DFT results

crystal & symmetry & case & method & remark & result & measured \\
\hline
W$_2$RuNi & I4/mmm & - & DFT (r2SCAN) & - & intrinsic resistivity at 300 K 10.5 μΩ·cm & - \\
AlBN$_2$ & Pmn2$_1$ & -1% (001) biaxial strain & DFT (r2SCAN) & without LO-TO splitting & highest-frequency Γ mode without LO–TO splitting 1024 cm^-1 & - \\
BeZn$_4$S$_5$ & I$\bar{4}$m2 & -1.2% (001) biaxial strain & hybrid DFT (HSE06) & - & lowest zone-center optical phonon frequency (negative if imaginary) 71.73 cm^-1 & - \\
hexagonal GeSb4Te7 & P-3m1 & -0.75% uniaxial strain along [11-20] & MGGAC & - & calculated E$_{gap}$ 0.41 eV & GeSb4Te7 (amorphous): optical gap = 0.5 eV (film, optical transmission) \\
ZnSiPSb & Cc & ε$_{biax}$ = +1.5% in the (001) plane, all other strains zero & DFT (r2SCAN) & - & mean nearest-neighbour distance 2.394 Å; shortest Si–neighbor distance in the first coordination shell 2.298 Å; maximum distance from Si to its first-shell neighbors 2.598 Å & - \\
BiSAt & P2$_1$/m & +1.5% [100] uniaxial strain & rVV10 & without LO-TO splitting & highest-frequency Γ mode without LO–TO splitting 232 cm^-1 & - \\
Mg$_2$CaBN$_3$ & P6$_3$/mmc & - & DFT-PBEsol & - & DOS near E$_F$ (about ±0.4 eV) 0.204 states/eV per atom & - \\
HfZrMn4 & F-43m & - & DFT-PBEsol & - & heat of formation -0.26 eV per atom & - \\
CoF3 & R-3c & - & hybrid DFT (HSE06) & - & magnetization M 1.00 Bohr magnetons per atom & - \\
La$_2$Ba$_2$S$_3$OCl$_2$ & Pm & - & DFT-PBEsol & - & CBM effective mass 0.62 m0 & - \\
ScRhAu$_2$ & P4/mmm & -1.5% [110] uniaxial strain & AM05 & - & DOS near E$_F$ (about ±0.2 eV) 0.136 states/eV per atom; elastic strain energy 1.703 meV per atom; stress along the uniaxial loading direction (positive for tension) -2.897 GPa & - \\
MgCdPt2In2 & P-4m2 & +2% biaxial strain in the (001) plane, other dimensions held & PET-OMAD-S (machine-learned potential) & without LO-TO splitting & highest-frequency Γ mode without LO–TO splitting 224 cm^-1 & - \\
MgCu$_4$Zn$_2$Ga & P4/mmm & - & MACE-MPA-0 (machine-learned potential) & - & Hill-averaged shear modulus G$_H$ 25.94 GPa; VRH-averaged elastic modulus E 71.32 GPa; elastic stiffness constant C$_{11}$ 163.6 GPa; elastic stiffness constant C$_{12}$ 30.13 GPa; elastic stiffness constant C$_{13}$ 93.29 GPa; elastic stiffness constant C$_{33}$ 95.56 GPa & - \\
Ba$_2$AuAs & Fm$\bar{3}$m & - & vdW-DF2 & - & heat of formation -1.18 eV per atom & - \\
NaBiHf$_2$O$_6$ & Imm2 & +1% [001] uniaxial strain & hybrid DFT (HSE06) & - & lowest zone-center optical phonon frequency (negative if imaginary) 33.56 cm^-1 & - \\
Hf$_2$N$_2$Se & P6$_3$/mmc & - & DFT (LDA) & - & heat of formation -1.93 eV per atom & - \\
GeSi$_5$ & P2/m & - & DFT (r2SCAN) & - & heat of formation 0.01 eV per atom & - \\
RbLiTe & P4/nmm & - & hybrid DFT (HSE06) & - & a-axis length 4.946 Å; unit-cell edge length c 7.956 Å; volumetric mass density 3.755 g/cc; mean nearest-neighbour distance 3.132 Å; average distance between Te and its 4 nearest neighbours 2.883 Å & - \\
PbSn$_4$SeTe$_4$ & I4mm & - & r2SCANh & doubtful & calculated minimum direct energy gap 0.629 eV & - \\
Zr$_2$GaN & R$\bar{3}$m & - & DFT-PBEsol & - & elastic stiffness constant C$_{13}$ 108.1 GPa; elastic stiffness constant C$_{33}$ 233.6 GPa; elastic stiffness constant C$_{44}$ 92.38 GPa; direction-averaged ω$_p$ 4.093 eV; bare in-plane plasma frequency ω$_p$,ab 4.130 eV; bare c-axis plasma frequency ω$_p$,c 4.019 eV & - \\
Ti$_3$Pd$_5$ & P4/mmm & -1.5% (001) biaxial strain & MEAM (force field) & - & elastic strain energy 3.134 meV per atom; ⟨σ$_∥$⟩ (tension positive) -2.145 GPa & - \\
Nb$_6$C$_3$N$_2$ & C2/m & - & WC & - & DOS near E$_F$ (about ±0.4 eV) 0.399 states/eV per atom & - \\
Hf$_3$TaRh$_4$ & Cm & - & optB88-vdW & - & DOS near E$_F$ (about ±0.4 eV) 0.642 states/eV per atom & - \\
GaSiO$_3$ & P$\bar{3}$1m & +1.5% shear, axes [0001] and [11$\bar{2}$0] & HSE06+BSE & - & index of refraction at 589 nm (excitons included) 1.938 & - \\
Ag$_3$IrAu$_2$ & P4/mmm & - & DFT-PBEsol & - & heat of formation 0.16 eV per atom & - \\
delta-AuSn & P6$_3$/mmc & - & HISS & doubtful: the k-mesh, or the interpolation on it, may be too coarse; without LO-TO splitting & highest-frequency Γ mode without LO–TO splitting 159 cm^-1 & - \\
Zr4CN3 & R-3m & at 9 GPa & PET-MAD-S 1.6 (machine-learned potential) & without LO-TO splitting & highest-frequency Γ mode without LO–TO splitting 593 cm^-1 & - \\
CdS & P4$_2$/mnm & -3.6% uniaxial deformation along [110], cell otherwise fixed & GW (G₀W₀@HSE06) & - & calculated minimum direct energy gap 2.599 eV & unstrained CdS (P63mc): band gap = 2.58 eV (at 1.3 K) \\
Cd$_2$Hg$_4$SeS$_5$ & Cm & - & DFT (r2SCAN) & - & average distance between S and its 4 nearest neighbours 2.563 Å; average distance between Se and its 4 nearest neighbours 2.658 Å & - \\
La$_2$Cu$_4$Zn$_2$GaSn & C222 & - & DFT (r2SCAN) & without LO-TO splitting & highest-frequency Γ mode without LO–TO splitting 209 cm^-1 & - \\
In2Ga3P2As3 & R3m & - & hybrid DFT (HSE06) & - & calculated E$_{gap}$ 0.89 eV & - \\
TlInS & Cmcm & -0.8% (001) biaxial strain & MVS & - & DOS near E$_F$ (about ±0.2 eV) 0.161 states/eV per atom & - \\